When mercury(001) surface [Im-3m] (3.8-Å-thick slab) is calculated with WC, the surface energy is 0.29 J/m2.

We ran HSE03 on a neutral Fe vacancy defect (v(Fe)) in marcasite iron ditelluride [Pnnm] (calculated in a cell of 24 atoms) (remark: doubtful) and found that its net spin moment of the cell is 2.543 μB.

We ran PBEsol on a substitutional Ge impurity at the Ti site (Ge(Ti)) in rutile (titanium dioxide) (on 1 of 8 sublattice sites) and found that its lattice constant a is 4.575 Å, its lattice constant c is 2.938 Å, its mean distance from the doped site to its 6 nearest neighbours is 1.913 Å and its change in volume per atom is -0.987 %.

We ran LDA on a substitutional vanadium impurity at the Mo site in MoWSe4 [P-6m2] ((0001)-oriented, in-plane biaxial strain of +2.4%, 1 of 4 sites doped) and found that its calculated widest gap near the Fermi level is 0.605 eV and its calculated gap between filled and empty levels is 0.000 eV. In experiments on Mo0.5W0.5Se2 (monolayer, P63/mmc), the optical gap is 1.63 eV (monolayer, 12 K, photoluminescence).

When IrRu3 [Imm2] is calculated with PBE (remark: doubtful: it includes the strain energy of another functional's geometry), the energy of formation is -0.03 eV/atom.

When a neutral Cd interstitial in Cd2GeSiO6 [R3] (40-atom cell) is calculated with r2SCAN, the largest shift of a host atom is 0.383 Å.

We ran HSE06 on Na3As-type sodium antimonide(0001) surface (18.9-Å-thick slab) and found that its electron affinity is 2.07 eV. In the lab, Na3Sb (hexagonal, P63/mmc) shows an electron affinity of 2.5 eV (n-type photocathode).

When the (11-20) surface of HgSnN2 [R3m] (3.6 Å film) is calculated with PBEsol, the ionization energy is 5.39 eV.

We ran MACE-MPA-0+D3(BJ) (machine-learned potential) on a substitutional Cl impurity at the Se site (Cl(Se)) (next to 3 Hf) in SnHfSe4 [P-3m1] (on 1 of 16 sublattice sites) and found that its substitution energy is -0.74 eV.

When a neutral Mg vacancy (site 2 of 2) in CaMg3H8 [Immm] (24-atom cell, from the pure elements) is calculated with r2SCAN, the defect formation energy is 3.36 eV.

We ran PBEsol on PbSiGe2(11-20) surface [P3m1] (10.4-Å-thick slab) and found that its mean distance to the nearest neighbour is 2.477 Å, its distance between the film's outermost nuclei is 9.151 Å and its shortest distance between two atoms is 2.357 Å.

When Pd3Ir(10-10) surface [P-3m1] (4.7-Å-thick slab) is calculated with PBEsol, the density of states within about 0.2 eV of the Fermi level is 1.370 states/eV per atom.

We ran HSE06@PBE on zinc-blende gallium nitride(110) surface (9.5-Å-thick slab) and found that its calculated band gap is 2.79 eV. In the lab, bulk GaN (zincblende, F-43m) shows a band gap of 3.3 eV (direct).

We ran PBE+D3(BJ) on a neutral Sn vacancy defect (v(Sn)) in SnSiO4 [Cmmm] (-1.5% biaxial strain in the (010) plane ({110} in the parent tetragonal cell), 24-atom supercell) (remark: doubtful: the moment doesn't fit the electron count, so bands are partly filled on this k-mesh) and found that its net spin moment of the cell is 2.491 μB and its largest spin moment on one atom is 0.692 μB.

We ran LDA on the (11-20) surface of PbSiC2 [P3m1] (6.8 Å film) and found that its electron affinity is 4.89 eV.

When GaIn4As2Sb3(11-20) surface [R3m] (4.4-Å-thick slab) is calculated with PBEsol, the surface energy is 0.39 J/m2.

When the (100) surface of FeSbAs [Pmn21] (7.6 Å film) is calculated with r2SCAN (remark: doubtful), the calculated band gap is 0.00 eV.

We ran PET-OMat-S (machine-learned potential) on Pt8SiGe3 [I4/mmm] and found that its energy of formation is -0.47 eV/atom.

When B1 yttrium arsenide(001) surface (23.0-Å-thick slab) is calculated with PBEsol, the surface energy is 0.77 J/m2.

When an isolated sheet of AlInTe2 is calculated with PBE (remark: doubtful), the electron affinity is 3.50 eV.

When AuCo2NiSn4 [P2/m] is calculated with PBEsol, the density is 9.881 g/cm³, the mean distance to the nearest neighbour is 2.553 Å, the lattice constant a is 5.182 Å, the lattice constant b is 3.889 Å, the lattice constant c is 7.076 Å and the β of the conventional cell is 91.02 °.

When Zr3S4Se2 [C2/m] is calculated with PBE+D3(BJ), the highest zone-centre vibration of the computed cell is 317.7 cm⁻¹.

We ran r2SCANh on the neutral O self-interstitial (O(i)) in AlInSc2O6 [R3] (calculated in a cell of 40 atoms) and found that its calculated widest gap near the Fermi level is 5.357 eV and its calculated gap between filled and empty levels is 5.357 eV.

When Sb substituting for Mg (site 2 of 2) in Mg3B2S6 [Pnnm] (16.7% Sb) is calculated with PBE, the calculated widest gap near the Fermi level is 1.268 eV and the calculated gap between filled and empty levels is 0.000 eV.